compound	space group	system	observed	method	remark	result
β-Ga2O3	C2/m	(100) surface, 11.9 Å film	electron affinity = 4 eV (single crystal, (100) face, photoemission spectroscopy)	revPBE	-	electron affinity 4.5 eV
Mg2SnSiN4	Pc	neutral Mg interstitial, 32-atom cell	-	DFT (r2SCAN)	-	theoretical widest gap near the Fermi level 1.428 eV; theoretical gap between filled and empty levels 1.428 eV
cubic Sn<sub>3</sub>SiGe<sub>4</sub>	P-43m, no. 215	-	-	GFN1-xTB (tight binding)	-	volume 27 Å³ per atom
HfWN2	P3	neutral W vacancy (6-fold site), 36-atom cell, from the pure elements	-	DFT (LDA)	doubtful: it includes the strain energy of another functional's geometry	defect formation energy 3.6 eV